Computed values

| Crystal | Symmetry | Case | observed | Method | Remark | Result |
|---|---|---|---|---|---|---|
| orthorhombic potassium niobium oxide | - | (001) biaxial strain, ε = +2.4% | unstrained KNbO3 (Amm2): volume = 12.94 Å³/atom (diffraction) | PBEsol | - | V/N 13 A^3/atom |
| YPt3P | I4mm | - | - | PBEsol | without LO-TO splitting | highest phonon wavenumber at q = 0 (without LO–TO splitting) 462 cm⁻¹ |